Calculated properties

- Ag2GeS3TeZn in Cm: r²SCAN (remark: without LO-TO splitting) highest zone-center phonon frequency 363 cm-1
- Al3Ga2PSb4 in R3m, applied [0001]–[11-20] shear of +1.5%: PBEsol (remark: without LO-TO splitting) highest zone-center phonon frequency 411 cm-1
- SrPb2Bi in P4/mmm, +0.8% biaxial strain in the (110) plane: r²SCAN (remark: without LO-TO splitting) highest zone-center phonon frequency 123 cm-1
- CsRbHCl in R3m, +1.6% biaxial strain in the (0001) plane: PBEsol (remark: without LO-TO splitting) highest zone-center phonon frequency 532 cm-1
- Mg3Zr2 in R-3m, (0001) in-plane biaxial strain of +3%: HISS (remark: without LO-TO splitting) highest zone-center phonon frequency 243 cm-1
- FrNbS4Tl2 in I-42m, +1.6% uniaxial deformation along [110]: PBEsol (remark: without LO-TO splitting) highest zone-center phonon frequency 420 cm-1
- As3Ga2In2P in P3m1, pressurized to 6 GPa: PBEsol (remark: without LO-TO splitting) highest zone-center phonon frequency 350 cm-1
- ε-InSe in P-6m2, +0.8% uniaxial strain along [0001]: LDA (remark: without LO-TO splitting) highest zone-center phonon frequency 231 cm-1; vs experiment: unstrained InSe (P-6m2): highest zone-centre phonon 226 cm⁻¹ (Raman scattering)
- ordered Ca0.25Sr0.75S in Cmmm: r²SCAN (remark: without LO-TO splitting) highest zone-center phonon frequency 264 cm-1
- L10 AuCu, -2.4% uniaxial deformation along [001]: N12 (remark: without LO-TO splitting) highest zone-center phonon frequency 199 cm-1
- HfSe2SnTe2 in P-3m1: r²SCAN+rVV10 (remark: without LO-TO splitting) highest zone-center phonon frequency 204 cm-1
- Lu2S7Si2 in C2/m: r²SCAN (remark: without LO-TO splitting) highest zone-center phonon frequency 536 cm-1
- Li3VSe2Te2 in Cmm2: PBEsol (remark: without LO-TO splitting) highest zone-center phonon frequency 424 cm-1
- C3TaTi5 in P31m: HSE06 (remark: without LO-TO splitting) highest zone-center phonon frequency 685 cm-1
- ordered BeS0.5Se0.5 in I-42d, +1.6% uniaxial deformation along [100]: r²SCAN (remark: without LO-TO splitting) highest zone-center phonon frequency 628 cm-1
- CoGaSn in F-43m: PBEsol (remark: without LO-TO splitting) highest zone-center phonon frequency 211 cm-1